When BiGaO3 in C2/m (+1.6% uniaxial strain along [001], other dimensions held) is calculated with HSE06@PBE, the calculated smallest direct gap is 2.834 eV.
When tetragonal PbTiO3 in P4mm is calculated with HSE06, the calculated smallest direct gap is 3.537 eV.
When Al2AsBi in R3m is calculated with HSEsol, the calculated smallest direct gap is 0.261 eV.
Measurements on unstrained Lu2Si2O7 (C2/m) find an optical gap of 7.15 eV (10 K, exciton peak in synchrotron VUV luminescence excitation). When β-lutetium pyrosilicate (-2.4% uniaxial strain along [100]) is calculated with PBEsol, the calculated smallest direct gap is 4.697 eV.
Experimentally, Mg0.2Zn0.8O (alloy, Fm-3m) has a smallest direct gap of 4.73 eV (film, abstract says band gap). We ran r2SCAN+D4 on ordered Mg0.2Zn0.8O in I-4m2 (-2.25% uniaxial strain along [001], other dimensions held) and found that its calculated smallest direct gap is 1.608 eV.
When BaTiO3 (P4mm) is measured, the smallest direct gap is 3.05 eV (298 K, optical absorption). When tetragonal BTO in P4mm is calculated with GW (G0W0@LDA), the calculated smallest direct gap is 3.819 eV.
Measurements on unstrained HfSe2 (1T, P-3m1) find a smallest direct gap of 2.02 eV (reflectivity). We ran GW (G0W0@PBE) on 1T-hafnium diselenide (-1% uniaxial strain along [11-20]) and found that its calculated smallest direct gap is 1.989 eV.
We ran PBE0@PBE on Na4SnO3 in Cc (-0.8% biaxial strain in the (100) plane) and found that its calculated smallest direct gap is 3.561 eV.
When a two-dimensional structure of PtPdSe2S2 is calculated with PBEsol+SOC, the calculated smallest direct gap is 1.354 eV.
We ran LDA on cubic cesium calcium bromide and found that its calculated smallest direct gap is 4.586 eV.
Experimentally, Ga3AlN4 (alloy, P63mc) has a band gap of 3.95 eV (film, 106 nm, 300 K, spectroscopic ellipsometry). When Ga3AlN4 in P3m1 is calculated with PBEsol, the calculated smallest direct gap is 2.307 eV.
Experiment gives C (Fd-3m) a smallest direct gap of 7.3 eV (diamond, 298 K). We ran LDA on C (carbon) in Fd-3m and found that its calculated smallest direct gap is 5.527 eV.
When TeSe5 in C2 (+1.5% biaxial strain in the (010) plane) is calculated with PBEsol, the calculated smallest direct gap is 0.215 eV.
We ran HSE06 on YScGaN3 in P3m1 (on the lattice of YScInN3) and found that its calculated smallest direct gap is 3.006 eV.
When Te3O4 in Pmmm is calculated with PBE+D3 (remark: doubtful: the gap is so narrow that the bands may be crossed or inverted), the calculated smallest direct gap is 0.479 eV.
We ran PBE+D4 on AgInSeS in I212121 (remark: doubtful: the gap is so narrow that the bands may be crossed or inverted) and found that its calculated smallest direct gap is 0.095 eV.